{"compound": "C38-type MnAlGe", "method": "mBEEF", "DOS within ~0.4 eV of E_F [states/eV per atom]": 0.331, "spin polarization around the Fermi energy [%]": 30.92, "largest atomic spin magnetic moment [Bohr magnetons]": 2.510, "experiment": "ordered moment = 1.4 μB (powder, for Mn, neutron diffraction)"}
{"compound": "tetragonal intermetallic Mg4Sc5Al", "space_group": "P4/mmm, No. 123", "system": "point defect Cd_Mg (14-fold site), on 1 of 16 sublattice sites", "method": "MS-B86bl", "DOS within ~0.4 eV of E_F [states/eV per atom]": 0.862}